DFT results

Ge3 O8 Zn2 [Cc], (111) surface plane / DFT-r2SCAN (remark: may be polar) / surface energy 1.70 J/m²
Al4 Mg1 N4 O1 [R3m] / HSE06+D3 / calculated least direct gap 5.91 eV / density 3.38 g/cm³ / energy above competing phases 39 meV/atom
InZrN2 [R-3m], no spin / DFT-r2SCAN / density 6.30 g/cm³ / cohesive energy 5.18 eV/atom / states at Fermi level 0.506 per eV per atom
Al3 Ga11 Ge6 N26 Zn6 [P3] / DFT-r2SCAN / bulk modulus 189 GPa
TiAl2Ge [I-4m2] / DFT (LDA) / shear modulus 85 GPa / Young's modulus 205 GPa
AlSbO4 [I41md] / DFT-r2SCAN / shear modulus 131 GPa / Young's modulus 329 GPa
nickel tantalum tungsten oxide NiTaWO₆ [P4₂nm] / DFT-r2SCAN / calculated band gap 0.52 eV
indium telluride In₅Te [P3̄m1] / r2SCAN+rVV10 / volume 28.3 Å³ per atom
As1 Cu3 Se3 W1 [Cmc2₁], without spin polarization / DFT-r2SCAN / formation energy -0.29 eV per atom
Y-Hf-Au compound YHfAu₆ [P2₁/m], (110) surface plane / DFT-r2SCAN / surface energy 1.13 J/m²
Ag-Au-Zn compound Ag₃Au₂Zn₂ [R3̄m] / DFT-r2SCAN / volume 16.5 Å³ per atom
Cs-Ca-Pt compound Cs₂CaPt₂ [Ibam] / r2SCAN+rVV10 / magnetic moment 0.00 μB per atom
double perovskite Ca₂GdTaO₆, (001) surface plane / band alignment (HSE06, as a correction to r2SCAN) (remark: from the mean of two faces 1.0 eV apart; about 0.8 eV more on a face of like energy) / barrier for holes from GaAs by HSE06 0.85 eV / limiting barrier from GaAs by HSE06 at the most stable face 0.85 eV
Y2O2(CO3) [C2/c] / DFT-HSE06 / calculated least direct gap 6.16 eV
Cd30SnSe21S11 [Cm] / r2SCAN+rVV10 / volume 27.3 Å³ per atom
scandium gallium oxide ScGa₃O₆ [P1̄] / DFT-HSE06 / formation energy -2.39 eV per atom
filled skutterudite NdOs₄P₁₂, (301) surface plane / DFT-r2SCAN / surface energy 1.65 J/m²
L12 YPd₃ / DFT-r2SCAN / formation energy -0.88 eV per atom; vs measured: formation enthalpy = -316 kJ/mol (give or take 0.067, by direct synthesis calorimetry)
Ti3CuAu2 [P4/nmm] / DFT-r2SCAN / density 10.41 g/cm³ / energy above competing phases 32 meV/atom / cohesive energy 4.48 eV/atom / states at Fermi level 0.49 per eV per atom
As7 In23 Mn1 Se24 Te1 [Cm], (010) surface plane / r2SCAN+rVV10 (remark: perhaps lowered by a distortion) / surface energy 0.57 J/m²
Y7SbI24 [R3] / r2SCAN+rVV10 / formation energy -1.47 eV per atom
Bi1 I1 Mn3 O24 Se7 [P1] / DFT-HSE06 (remark: the magnetic order is undecided) / magnetic moment 0.00 μB per atom
B4 H2 N2 Sc5 [R3̄m] / DFT-r2SCAN / volume 10.2 Å³ per atom
platinum boride Pt₆B [C2/c] / DFT-r2SCAN / shear modulus 17 GPa / Young's modulus 49 GPa
Ge2 Te5 [R3̄m] / r2SCAN+rVV10 / volume 28.3 Å³ per atom
Hg7 Mg2 S7 Se2 [Imm2] / r2SCAN+rVV10 / bulk modulus 59 GPa
Al3 Rb1 Sb2 Te2 [I4̄m2] / G0W0@r2SCAN / calculated band gap by G0W0 2.32 eV
LiHgZnInSe2S2 [P1] / r2SCAN+rVV10 / magnetic moment 0.00 μB per atom
Tm-Ir-Ga compound TmIrGa [Pnma] / DFT-r2SCAN / volume 18.3 Å³ per atom
As2 Na1 Ni2 Sb1 [P6₃/mmc] / DFT-r2SCAN / bulk modulus 66 GPa
Ba23YBiTh7S56 [Amm2] / r2SCAN+rVV10 / volume 28.0 Å³ per atom
Ba6Sc2Al3IrO15 [P-6m2] / DFT-r2SCAN / density 5.58 g/cm³ / energy above competing phases 29 meV/atom / cohesive energy 6.05 eV/atom